Simulation summary

When orthorhombic Cu₅Au₆ (space group #71) is calculated with AM05, the calculated band gap is 0.00 eV.
When beta-ZrSi (space group Cmcm) (-2% uniaxial strain along [001]) is calculated with HSE06, the calculated band gap is 0.00 eV. Experimentally, unstrained ZrSi (phase not stated) has a band gap of 0 eV (metallic, no gap).
When rhombohedral Ir₂V₃Ti₃ (space group #155) is calculated with HISS, the calculated band gap is 0.00 eV.
We ran HSE06 on tetragonal Ni₄BGe (space group #123) (with the lattice vectors of Ni₄BSi) and found that its calculated band gap is 0.00 eV.
We ran HSE06 on monoclinic NbCuO₃ (space group #12) (ε_[100] = +3%, uniaxial) and found that its calculated band gap is 2.35 eV. When unstrained NbCuO3 (C2/m) is measured, the band gap is 1.89 eV (powder, diffuse reflectance).
When alpha-tetrathiafulvalene (C₆H₄S₄) (space group #14) (under 1 GPa) is calculated with r2SCAN+rVV10, the calculated band gap is 1.24 eV.
We ran PBEsol+D3(BJ) on B6As (space group R-3m) (+1.5% shear strain between [0001] and [11-20]) and found that its calculated band gap is 2.49 eV. Experimentally, unstrained B6As (R-3m) has a band gap of 3.2 eV.
We ran HSE06 on monoclinic vanadium sesquioxide (space group #12) and found that its calculated band gap is 0.00 eV. When V2O3 (monoclinic, C2/c) is measured, the optical gap is 0.66 eV (low-temperature insulating phase).
When tetragonal VTiO₄ (space group #119) ((001) in-plane biaxial strain of +1.5%) is calculated with PBEsol, the calculated band gap is 0.00 eV.
When monoclinic Sn₃Zn₂Pb₃S₈ (space group #8) is calculated with HSE06 (remark: doubtful: the gap is so narrow that the bands may be crossed or inverted), the calculated band gap is 0.14 eV.
We ran DD-RSH-CAM on Nb2MoO8 (space group Cmm2) (at 2.5 GPa) and found that its calculated band gap is 3.21 eV.
We ran HSE12 on monoclinic Co₂MoTi₃Si₂Ge (space group #6) and found that its calculated band gap is 0.00 eV.
When trigonal In₂CuAg₂Ni (space group #156) ((0001) in-plane biaxial strain of -1.5%) is calculated with r2SCAN, the calculated band gap is 0.00 eV.
We ran HSE06 on monoclinic Cu₂Ni₂CoRh (space group #8) and found that its calculated band gap is 0.00 eV.
We ran PBEsol0 on Be2ZnCd2SSe4 (space group Cm) (P1 order with 50% unlike pairs) and found that its calculated band gap is 3.17 eV.
We ran PBEsol on trigonal Cu₃Lu₃SeS₅ (space group #157) and found that its calculated band gap is 1.18 eV.